Hf2TaNbGe2 (space group Immm) (+4.5% shear strain between [001] and [010]) was studied in LDA, where its N(E) within ~0.2 eV of E<sub>F</sub> equals 0.482 states/eV per atom, its strain energy equals 8.564 meV/atom and its stress in shear equals 3.474 GPa.
Experiment gives unstrained CuCNS (beta, hexagonal (rhombohedral), R3m) a band gap of 3.6 eV (powder, UV-visible absorption). Within PBEsol0, 3R β-CuCNS (space group R3m) (+2% uniaxial deformation along [11-20]) is found to have a calculated band gap E<sub>g</sub> of 4.08 eV.
Within MACE-MPA-0+D3(BJ) (machine-learned potential), MgCdZn<sub>2</sub>SeS<sub>3</sub> (space group Cm) is found to have a polycrystalline transverse sound velocity of 2.313 km/s and a Debye temperature from elastic constants of 274.9 K.
Within N12, In4N2PSb (space group Cm) is found to have a N(E) within ~0.2 eV of E<sub>F</sub> of 0.181 states/eV per atom.
In4P2AsSb (space group P-4m2) was studied in GGA-PBEsol (remark: without LO-TO splitting), where its highest-frequency Γ mode without LO–TO splitting equals 302 cm^-1.
intermetallic HfZr<sub>3</sub>Pd<sub>2</sub> (space group P4mm) (external pressure of 4 GPa) was studied in GGA-PBEsol, where its V/N equals 18.7 Å³ per atom.
Within r²SCAN, Ta2NbAsN2 (space group Amm2) (remark: without LO-TO splitting) is found to have a highest-frequency Γ mode without LO–TO splitting of 510 cm^-1.
Ba<sub>3</sub>Pt<sub>3</sub>AlZn<sub>2</sub>In<sub>3</sub> (space group Cm) was studied in HSE, where its N(E) within ~0.4 eV of E<sub>F</sub> equals 0.430 states/eV per atom.
Within r²SCAN, Al4SiC4 (space group P63mc) (remark: without LO-TO splitting) is found to have a highest-frequency Γ mode without LO–TO splitting of 914 cm^-1.
InGaTe<sub>2</sub> (indium gallium telluride) (space group I4/mcm) (-1.5% uniaxial deformation along [100]) was studied in Hartree-Fock+SOC, where its V/N equals 38.2 Å³ per atom.
HfZrNiS<sub>4</sub> (hafnium zirconium nickel sulfide) (space group Cm) was studied in r²SCAN, where its calculated band gap E<sub>g</sub> equals 0.22 eV.
MgHg<sub>2</sub>WN<sub>4</sub> (magnesium mercury tungsten nitride) (space group I-42m) was studied in vdW-DF-cx, where its calculated direct band gap equals 1.128 eV.
Within r²SCAN, AlBP<sub>2</sub> (space group R3m) is found to have a softest optical mode frequency at q = 0 (negative if unstable) of 145.6 cm^-1, an orientation-averaged phonon thermal conductivity at 300 K of 61.79 W/m-K, a lattice thermal conductivity perpendicular to the c axis at 300 K of 60.21 W/m-K, a c-axis κ<sub>lat</sub> at 300 K of 64.94 W/m-K and a directionally averaged lattice thermal conductivity at 300 K without isotope scattering of 62.66 W/m-K.
CdMg<sub>4</sub>S<sub>4</sub>Se (space group R3m) was studied in GGA-PBEsol (remark: without LO-TO splitting), where its highest-frequency Γ mode without LO–TO splitting equals 385 cm^-1.
Within r²SCAN+rVV10, SnMoTe<sub>4</sub> (tin molybdenum telluride) (space group Cm) is found to have a softest optical mode frequency at q = 0 (negative if unstable) of 49.87 cm^-1.
MgZn<sub>7</sub>SSe<sub>7</sub> (space group P3m1) was studied in GGA-PBEsol, where its Debye temperature from elastic constants equals 269.2 K.
Within HSE, intermetallic Y<sub>3</sub>Pd<sub>2</sub>Cu (space group P4/mmm) is found to have a V/N of 21.5 Å³ per atom.
RbIn<sub>2</sub>TlSe<sub>4</sub> (rubidium indium thallium selenide) (space group P-6m2) ((10-10) in-plane biaxial strain of +2%) was studied in r²SCAN, where its V/N equals 28.7 Å³ per atom.
In<sub>2</sub>Ga<sub>2</sub>AsSb<sub>3</sub> (space group Pmm2) ((100) in-plane biaxial strain of -2%) was studied in GGA-PBEsol, where its softest optical mode frequency at q = 0 (negative if unstable) equals 35.07 cm^-1.
Within rSCAN, Ti<sub>3</sub>MoC<sub>2</sub>As<sub>2</sub> (space group P3m1) (remark: doubtful: it includes the strain energy of another functional's geometry) is found to have a formation energy from the elements of -0.89 eV/atom.
Within HSE, BaMnWO<sub>6</sub> (barium manganese tungsten oxide) (space group P312) is found to have an a-axis lattice constant of 5.098 Å, a cell length c of 5.741 Å, a density of 6.066 g/cm³, an average nearest-neighbour interatomic distance of 1.984 Å, a shortest Ba–neighbor distance in the first coordination shell of 2.691 Å and a longest Ba bond length in the first coordination shell of 2.691 Å.
Within GGA-PBEsol, ZnIn<sub>3</sub>PTe<sub>4</sub> (space group P1) is found to have a V/N of 30.9 Å³ per atom.
Within HSE, AcCuSO6 (space group P312) is found to have a formation energy from the elements of -1.53 eV/atom.
Within r²SCAN, intermetallic Mo<sub>2</sub>Cu (space group I4/mmm) is found to have a formation energy from the elements of 0.30 eV/atom.